ordered Ga0.6Al0.4N (Imm2, no. 44) was studied in PBEsol, where its mean electronic relative permittivity equals 5.350 and its long-wavelength refractive index (mean over directions) equals 2.313. Within HSE06, TiMoTe4 (Pmmn, no. 59) is found to have a calculated band gap of 0.00 eV. Within BEEF-vdW, MgTl2S4 (R-3m, no. 166) is found to have a formation energy of -0.52 eV per atom. Within N12, ZrTiZn (I4mm, no. 107) is found to have a formation energy of -0.12 eV per atom. GaAl2P3 (P3m1, no. 156) (-1.6% axial strain in the [0001] direction) was studied in PBEsol, where its energy relative to the unstrained cell equals 2.533 meV/atom and its uniaxial stress, positive in tension equals -2.419 GPa. SrCaCdAsSb (Cmc21, no. 36) was studied in WC (remark: doubtful: it includes the strain energy of another functional's geometry), where its formation energy equals -0.92 eV per atom. InGaTe3 (Cmc21, no. 36) (+3% axial strain in the [100] direction) was studied in HSE06+D3(BJ), where its lowest optical phonon at the zone centre (negative if imaginary) equals 28.70 cm⁻¹. Within PBEsol, NbGa (Cmmm, no. 65) (remark: without LO-TO splitting) is found to have a highest zone-center phonon frequency of 257 cm⁻¹. KNaTeBr6 (P312, no. 149) (-0.5% axial strain in the [11-20] direction) was studied in LDA, where its energy relative to the unstrained cell equals 0.024 meV/atom and its uniaxial stress, positive in tension equals -0.027 GPa. Within PBEsol, LiThNS (R-3m, no. 166) (in the LiThNSe lattice) is found to have a lowest optical phonon at the zone centre (negative if imaginary) of 89.01 cm⁻¹, a mean electronic relative permittivity of 6.242, a long-wavelength refractive index (mean over directions) of 2.498 and a birefringence (extraordinary less ordinary index) of -0.103. Within r2SCAN+SOC, CaHf2Ir2 (Fmmm, no. 69) is found to have a volume of 21.9 Å³ per atom. Within PBEsol, BeZnGeSiAs4 (I-4, no. 82) is found to have a mean electron effective mass of 0.30 electron masses. SrSnO3 (Imma) (+0.75% shear strain between [010] and [100]) was studied in PBEsol, where its energy relative to the unstrained cell equals 0.116 meV/atom and its shear stress equals 0.382 GPa. Na2Li2CaP2 (R-3m, no. 166) (-0.8% axial strain in the [1-100] direction) was studied in LDA, where its energy relative to the unstrained cell equals 0.339 meV/atom and its uniaxial stress, positive in tension equals -0.717 GPa. Ir2RhP3I5Cl (Cm, no. 8) was studied in HSE06+D3(BJ), where its volume equals 23.6 Å³ per atom. Within r2SCAN, ZnMoO4 (P21/c) (-1.5% biaxial strain in the (001) plane) (remark: without LO-TO splitting) is found to have a highest zone-center phonon frequency of 1011 cm⁻¹. In the lab, unstrained ZnMoO4 (P2/c) shows a highest zone-centre phonon of 878 cm⁻¹ (powder, FT-Raman). Within r2SCAN, CSi7 (Cm, no. 8) is found to have a density of 2.498 g/cm³, a mean distance to the nearest neighbour of 2.135 Å, a lattice constant a of 12.15 Å, a lattice constant b of 3.644 Å, a lattice constant c of 6.363 Å and a β of the conventional cell of 100.1 °. Within LDA, CaCdO2 (R-3m) (remark: without LO-TO splitting) is found to have a highest zone-center phonon frequency of 463 cm⁻¹. Mg3Hf3NiPd5 (Cmm2) (at 16 GPa) was studied in HSE06, where its density of states within about 0.4 eV of the Fermi level equals 0.442 states/eV per atom. pyrite-type TiO2 (Pa-3, no. 205) was studied in PBEsol, where its lowest optical phonon at the zone centre (negative if imaginary) equals -243.3 cm⁻¹. BaCdBiH (P3m1) (on the lattice of BaMgBiH) was studied in HSE06, where its calculated band gap equals 0.95 eV. Within PET-OMat-S (machine-learned potential), K2ThPbSeS3 (Pm, no. 6) is found to have a formation energy of -1.41 eV per atom. BaSrTlTaO6 (F-43m, no. 216) was studied in r2SCAN, where its highest zone-centre vibration of the computed cell equals 832.0 cm⁻¹. Within PBEsol, anatase HfO2 (pressure: 6 GPa) is found to have a calculated band gap of 4.40 eV. In experiments on HfO2 (monoclinic, P21/c) at ambient pressure, the band gap is 5.7 eV.